With DFT (PBEsol), we obtain for ordered ZnSe0.5S0.5 (P63mc) a unit cell dimension a of 3.884 Å, a c lattice constant of 12.73 Å, a volumetric mass density of 4.826 g/cm³ and a ⟨dNN⟩ of 2.352 Å.
As measured, Ta2VO6 (P42/mnm) has a = 4.758, c = 9.159 Å (trirutile). Calculations on trirutile Ta2VO6 with PBE+U yield a unit cell dimension a of 4.839 Å and a c lattice constant of 9.242 Å.
With DFT (PBE), we obtain for NbWO4 (Cmmm) a unit cell dimension a of 7.036 Å, a lattice constant b of 7.095 Å, a c lattice constant of 2.794 Å, a volumetric mass density of 8.111 g/cm³, a ⟨dNN⟩ of 2.006 Å and a min. Nb–1NN distance of 2.052 Å.
Calculations on B2NP (P3m1) with rev-vdW-DF2 yield a unit cell dimension a of 2.662 Å, a c lattice constant of 14.11 Å, a volumetric mass density of 2.554 g/cm³ and a ⟨dNN⟩ of 1.717 Å.
Measurements on unstrained Nb2C (phase not stated) find a density of 7.85 g/cm³ (X-ray). With DFT (PBEsol), we obtain for Nb2C (Pnma) (-1.6% uniaxial strain along [010]) a unit cell dimension a of 10.89 Å, a lattice constant b of 3.019 Å, a c lattice constant of 4.959 Å, a volumetric mass density of 8.056 g/cm³, a ⟨dNN⟩ of 2.152 Å and a min. Nb–1NN distance of 2.152 Å.
Experimentally, CsPb2Cl5 (I4/mcm) at ambient pressure has a = 8.13, c = 14.767 Å (powder XRD). Calculations on tetragonal CsPb2Cl5 (at 2 GPa) with DFT (PBEsol) yield a unit cell dimension a of 7.900 Å, a c lattice constant of 13.77 Å, a volumetric mass density of 5.598 g/cm³, a ⟨dNN⟩ of 2.879 Å, a min. Pb–1NN distance of 2.776 Å and a largest Pb–ligand distance in the first coordination shell of 3.069 Å.
With PBE+U, we obtain for NaV2O4 (Pmmn) a unit cell dimension a of 6.077 Å, a lattice constant b of 11.54 Å and a c lattice constant of 5.084 Å.
With DFT (PBEsol), we obtain for MgBeZn2S4 (R3m) (-1.2% uniaxial strain along [1-100]) a unit cell dimension a of 3.716 Å, a c lattice constant of 37.12 Å, a volumetric mass density of 3.255 g/cm³, a ⟨dNN⟩ of 2.245 Å, a min. Be–1NN distance of 2.077 Å and a largest Be–ligand distance in the first coordination shell of 2.247 Å.
Calculations on ordered Hf0.2Ti0.8N (R-3m) with DFT (PBE) yield a unit cell dimension a of 3.057 Å, a c lattice constant of 37.23 Å, a volumetric mass density of 7.276 g/cm³, a ⟨dNN⟩ of 2.148 Å, a min. N–1NN distance of 2.134 Å and a largest N–ligand distance in the first coordination shell of 2.219 Å.
With PBE+D3(BJ), we obtain for WMo3S3Se5 (P3m1) (-1.5% biaxial strain in the (0001) plane) a unit cell dimension a of 3.181 Å, a c lattice constant of 25.11 Å, a volumetric mass density of 7.264 g/cm³, a ⟨dNN⟩ of 2.458 Å, a min. Se–1NN distance of 2.509 Å and a largest Se–ligand distance in the first coordination shell of 2.527 Å.
With DFT (PBEsol), we obtain for InGaAl3P5 (Imm2) (-2.4% biaxial strain in the (010) plane) a unit cell dimension a of 3.824 Å, a lattice constant b of 3.990 Å, a c lattice constant of 27.07 Å, a volumetric mass density of 3.381 g/cm³, a ⟨dNN⟩ of 2.354 Å and a min. In–1NN distance of 2.483 Å.
With DFT (PBEsol), we obtain for ordered InTe0.5S0.5 (Ima2) (-2.4% biaxial strain in the (001) plane) a unit cell dimension a of 6.579 Å, a lattice constant b of 7.933 Å, a c lattice constant of 8.272 Å, a volumetric mass density of 5.990 g/cm³, a ⟨dNN⟩ of 2.769 Å and a min. Te–1NN distance of 2.814 Å.
Calculations on HfNb3O8 (Immm) (-2% biaxial strain in the (001) plane) with DFT (PBE) yield a unit cell dimension a of 5.999 Å, a lattice constant b of 6.727 Å, a c lattice constant of 7.035 Å, a volumetric mass density of 6.846 g/cm³, a ⟨dNN⟩ of 2.019 Å and a min. O–1NN distance of 1.988 Å.
With PBE+U, we obtain for V4Mn2Fe3O18 (P-1) a unit cell dimension a of 4.862 Å, a lattice constant b of 7.324 Å and a c lattice constant of 9.227 Å.
With DFT (PBEsol), we obtain for Cd4S2SeTe (Cm) (-1.5% uniaxial strain along [010]) a unit cell dimension a of 15.89 Å, a lattice constant b of 4.230 Å, a c lattice constant of 7.459 Å, a volumetric mass density of 5.397 g/cm³, a ⟨dNN⟩ of 2.580 Å and a min. Cd–1NN distance of 2.535 Å.
Calculations on SnCdGe2N4 (Cm) with DFT (PBEsol) yield a unit cell dimension a of 8.846 Å, a lattice constant b of 5.664 Å, a c lattice constant of 5.163 Å, a volumetric mass density of 6.655 g/cm³, a ⟨dNN⟩ of 1.929 Å and a cell angle beta (conventional cell) of 123.5 °.